First-principles data

Compound; Space group; Case; Theory; Remark; Result; observed
hcp iridium; -; (0001) face, film thickness 6.7 Å; DFT-PBE; -; work function φ 5.67 eV; Ir (fcc, Fm-3m): work function 5.27 eV (298 K)
GaAl4P4As; Cm; (010) surface, 7.9 Å film; DFT-PBE; -; specific surface energy 0.81 J m-2; -
rhombohedral lithium antimonate; R-3; -; SevenNet-l3i5 (machine-learned potential); -; volume per atom 11.8 Å^3/atom; LiSbO3 (Pnna): volume 10.78 Å³/atom (diffraction)
monoclinic ordered Si₀.₅Ge₂.₅N₄; Pm; neutral N vacancy defect (site 1 of 8), simulation box of 28 atoms; DFT-PBE; doubtful; "net magnetic moment of the simulation cell (spin only) 0.333 μB; largest local spin magnetic moment μ_spin 0.043 μB"; -
trigonal ordered Ga₀.₅Al₀.₅N; P3m1; -; WC; -; "calculated width of the largest electronic gap close to EF 2.945 eV; calculated HOMO-LUMO gap 2.945 eV"; -
trigonal K₂NaCl₃; P-3m1; Na-site Hg, 1/4 substitution; DFT-PBE; -; "net magnetic moment of the simulation cell (spin only) 0.996 μB; largest local spin magnetic moment μ_spin 0.386 μB"; -
CdI2; -; sheet, under +1% of biaxial strain in its plane; DFT (LDA); -; "calculated width of the largest electronic gap close to EF 2.381 eV; calculated HOMO-LUMO gap 2.381 eV"; -
Bi2Pd; I4/mmm; under -1.2% of biaxial strain in the (001) plane; PBE+D3(BJ); -; DOS within ~0.4 eV of EF 0.390 states/eV per atom; -
gallium antimonide; -; (10-10) slab, roughly 8 angstroms thick; DFT-PBE; -; electron affinity χ 4.00 eV; -
V; Im-3m; (311) surface, 6.8 Å film; DFT-PBE; -; DOS within ~0.2 eV of EF 1.552 states/eV per atom; -
calcium diantimonide; -; (010) slab, about 9 Å thick, with cadmium in place of the outermost calcium; DFT-PBE; -; "average nearest-neighbor distance ⟨dNN⟩ 2.935 Å; separation of the outermost nuclei along the surface normal 7.125 Å; shortest interatomic distance between a substituted site and the remainder of the film 2.839 Å"; -
tetragonal Sr-122; I4/mmm; -; DFT-r2SCAN; doubtful; DOS within ~0.2 eV of EF 0.601 states/eV per atom; -
wurtzite gallium phosphide; -; (11-20) face, film thickness 7.8 Å; HSE06@PBE; -; E_vac − E_VBM 5.98 eV; GaP (F-43m): ionisation energy 6.01 eV
β-silicon nitride; -; (0001) face, film thickness 5.9 Å; WC; -; E_vac − E_VBM 6.17 eV; -
wurtzite CdS; P63mc; Br substituting for S, 1 in 18; DFT-PBE; -; "unit cell dimension a 4.219 Å; cell parameter along the c axis 6.884 Å; average distance from the dopant site to its 4 nearest neighbors 2.894 Å; change in average atomic volume 2.448 %"; -
orthorhombic Fe₃CoPdNi; Amm2; -; DFT-PBEsol; -; volume per atom 11.6 Å^3/atom; -